| compound | symmetry | system | method | bulk modulus [GPa] | experiment |
|---|---|---|---|---|---|
| cubic perovskite strontium hafnium oxide | - | - | PBE | 163 | - |
| SnGeS2 | No. 160 | - | rev-vdW-DF2 | 42 | - |
| pyrite-type HInO2 | - | - | PBEsol | 168 | - |
| CaMgSi | P4/nmm | - | PBEsol | 51 | - |
| ZnPtOSe | No. 160 | - | PET-OMat-S (machine-learned potential) | 88 | - |
| Ba2GeMoO6 | No. 123 | - | MACE-MPA-0 (machine-learned potential) | 135 | - |
| B2 RhY | - | - | PET-OMat-S (machine-learned potential) | 107 | - |
| Ti2CaBaO6 | No. 123 | - | PBEsol | 182 | - |
| GaB3P4 | No. 215 | - | SCAN | 127 | - |
| SnHfSi2O8 | No. 119 | - | SevenNet-0 (machine-learned potential) | 202 | - |
| RuCu3 | C2/m | - | PET-OMat-S (machine-learned potential) | 171 | - |
| Pb4SSe3 | Pmmm | - | PBEsol | 55 | - |
| ilmenite-type magnesium metagermanate | - | - | r2SCAN+rVV10 | 192 | bulk modulus 195 GPa (ilmenite) |
| PdCoSi2 | P21/m | - | MACE-MPA-0 (machine-learned potential) | 164 | - |
| NaAs | P4/mmm | - | MACE-MPA-0 (machine-learned potential) | 42 | - |
| MgSnN2 | I-42d | - | PBE | 121 | - |
| AlGaInP3 | No. 156 | in the unit cell of InGaAlAs3 | PBEsol | 45 | - |
| Al2AsSb | No. 115 | - | PBE | 57 | - |
| Ga2AlP3 | No. 119 | - | SevenNet-0 (machine-learned potential) | 75 | - |
| WKN2F | No. 123 | - | PET-MAD-S 1.6 (machine-learned potential) | 157 | - |
| hafnium germanate | No. 65 | - | MACE-MPA-0+D3(BJ) (machine-learned potential) | 202 | HfGeO4 (I41/a): bulk modulus 242 GPa |
| Cu3Au7 | No. 5 | - | SevenNet-l3i5 (machine-learned potential) | 134 | - |
| Ti2LaKO6 | No. 25 | - | SevenNet-0 (machine-learned potential) | 112 | - |
| PbGe2C | No. 187 | - | PW91 | 58 | - |
| MnLi6Cl8 | No. 225 | - | MACE-MPA-0 (machine-learned potential) | 34 | - |
| AlGaIn2S6 | No. 146 | - | SevenNet-l3i5 (machine-learned potential) | 81 | - |
| ZnBa2H6 | No. 139 | - | PET-MAD-S 1.6 (machine-learned potential) | 37 | - |
| CsCl-type PdMg | No. 221 | - | PBE | 94 | - |
| Zn2HgCdS4 | No. 156 | - | MACE-MPA-0 (machine-learned potential) | 56 | - |
| hexagonal moly disilicide | - | - | WC | 213 | MoSi2 (tetragonal, I4/mmm): bulk modulus 193.5 GPa (about 96% dense, 6.041 g/cc) |
| MoVTa | No. 156 | - | MACE-MPA-0 (machine-learned potential) | 242 | - |
| t-hafnium dioxide | - | - | r²SCAN | 203 | HfO2 (PbCl2 type, Pnma): bulk modulus 340 GPa |